| Compound | Space group | System | Functional | Remark | Result | experimental value |
|---|---|---|---|---|---|---|
| Pb2CdBi2 | I4/mmm, no. 139 | - | HSE06 | doubtful: it relaxed to a cell whose proportions differ from the given one's by over 8% | average DOS within approximately ±0.2 eV of the Fermi level 0.352 states/eV per atom | - |
| Pd8Ge | I4/mmm | - | mBEEF | - | average DOS within approximately ±0.2 eV of the Fermi level 1.062 states/eV per atom | - |
| ScMnPt2 | P4/mmm, no. 123 | biaxial ε_∥ = -2.4%, (001) plane | PBEsol+SOC | - | average DOS within approximately ±0.2 eV of the Fermi level 0.477 states/eV per atom; maximum local spin moment 3.471 μ_B; magnitude of the largest atomic orbital magnetic moment 0.044 μ_B | - |
| Zr3Se | Cmcm, no. 63 | - | r2SCAN | - | average DOS within approximately ±0.2 eV of the Fermi level 0.561 states/eV per atom; modulus of rigidity (Hill average) 55.05 GPa; E_Hill 142.8 GPa; ν (Hill average) 0.297; v_L (polycrystal) 5.208 km/s; transverse sound velocity v_t of the polycrystalline aggregate 2.798 km/s | - |
| Cr2PdS6 | P-31m | at 2 GPa | HSE06 | - | average DOS within approximately ±0.2 eV of the Fermi level 0.264 states/eV per atom; spin polarization near E_F 48.59 %; maximum local spin moment 2.789 μ_B | - |
| Co6SiGe3 | Cm | -1.2% uniaxial strain along [001] | r2SCAN | doubtful: the average over energy may be far from the value at the Fermi level itself, and can even change the other way | average DOS within approximately ±0.2 eV of the Fermi level 0.385 states/eV per atom | - |
| γ′-Ni3Al | Pm-3m, no. 221 | (001) plane strained biaxially by +2%, remaining dimensions unchanged | OFR2 | - | average DOS within approximately ±0.2 eV of the Fermi level 0.732 states/eV per atom; mean Fermi velocity ⟨v_F⟩ 2.660 10⁵ m/s; spin polarization near E_F -58.07 %; maximum local spin moment 0.299 μ_B | unstrained Ni3Al (cubic Cu3Au type (L1_2), Pm-3m): ordered moment = 0.075 μB (for Ni, magnetisation) |
| Sn3S | Pmm2, no. 25 | - | PBEsol+D3(BJ) | doubtful | average DOS within approximately ±0.2 eV of the Fermi level 0.408 states/eV per atom; mean Fermi velocity ⟨v_F⟩ 6.788 10⁵ m/s | - |
| WO2 | I41/amd | - | rMS-RPBEl | - | average DOS within approximately ±0.2 eV of the Fermi level 0.284 states/eV per atom; ΔE relative to the rutile structure 117.1 meV atom⁻¹ | - |
| CoFe7 | Fm-3m, no. 225 | - | HSE06 | - | average DOS within approximately ±0.2 eV of the Fermi level 0.624 states/eV per atom; spin polarization near E_F -64.54 %; maximum local spin moment 3.132 μ_B | - |
| Ni3SbI3 | Pm | - | LAK | - | average DOS within approximately ±0.2 eV of the Fermi level 0.928 states/eV per atom | - |
| VSnSe3Te | Pm, no. 6 | - | r2SCAN+D3(BJ) | - | average DOS within approximately ±0.2 eV of the Fermi level 0.485 states/eV per atom; spin polarization near E_F 58.39 %; maximum local spin moment 1.604 μ_B | - |
| Pb2P2O5 | Immm, no. 71 | - | HSE06 | - | average DOS within approximately ±0.2 eV of the Fermi level 0.077 states/eV per atom | - |
| Mo2B | P-31m | - | LAK | - | average DOS within approximately ±0.2 eV of the Fermi level 0.488 states/eV per atom | - |
| TaNbCN | R-3m, no. 166 | uniaxial strain ε = +2.4% along [0001] | r2SCAN | - | average DOS within approximately ±0.2 eV of the Fermi level 0.263 states/eV per atom; strain energy 7.828 meV atom⁻¹; uniaxial stress (+ tensile, − compressive) 9.681 GPa | - |
| TiNi2Pt | P4/mmm, no. 123 | - | r2SCAN | - | average DOS within approximately ±0.2 eV of the Fermi level 0.289 states/eV per atom; mean Fermi velocity ⟨v_F⟩ 2.618 10⁵ m/s; modulus of rigidity (Hill average) 115.3 GPa; E_Hill 295.8 GPa; single-crystal elastic constant C11 347.6 GPa; single-crystal elastic constant C12 175.7 GPa | - |
| TiRu7 | Fm-3m | - | r2SCAN | - | average DOS within approximately ±0.2 eV of the Fermi level 1.057 states/eV per atom | - |
| TaMoCN | R-3m | - | AM05 | - | average DOS within approximately ±0.2 eV of the Fermi level 0.391 states/eV per atom | - |
| HfTiVSe6 | Cm, no. 8 | - | vdW-DF-C09 | - | average DOS within approximately ±0.2 eV of the Fermi level 0.539 states/eV per atom; spin polarization near E_F 75.77 %; maximum local spin moment 1.315 μ_B | - |
| IrRhSi2 | P21/m, no. 11 | (010) plane strained biaxially by +1%, remaining dimensions unchanged | AM05 | doubtful: the average over energy may be far from the value at the Fermi level itself, and can even change the other way | average DOS within approximately ±0.2 eV of the Fermi level 0.346 states/eV per atom | - |
| Au3Mg4 | I4/mmm | +1.2% biaxial strain in the (110) plane | PBEsol | - | average DOS within approximately ±0.2 eV of the Fermi level 0.313 states/eV per atom; strain energy 2.524 meV atom⁻¹; mean biaxial stress (tension positive) 1.831 GPa | - |
| Mn4Pt5Ni | P4/mmm, no. 123 | at 1.5 gigapascals | r2SCAN | - | average DOS within approximately ±0.2 eV of the Fermi level 0.524 states/eV per atom; spin polarization near E_F -52.56 %; maximum local spin moment 4.066 μ_B | - |
| NaTiS2 | P-3m1, no. 164 | at 15 gigapascals | PBEsol | - | average DOS within approximately ±0.2 eV of the Fermi level 0.421 states/eV per atom; mean Fermi velocity ⟨v_F⟩ 4.348 10⁵ m/s | - |
| YGa3 | Pm-3m, no. 221 | constrained to the YPt3 lattice | r2SCAN | - | average DOS within approximately ±0.2 eV of the Fermi level 0.354 states/eV per atom; mean Fermi velocity ⟨v_F⟩ 8.363 10⁵ m/s | - |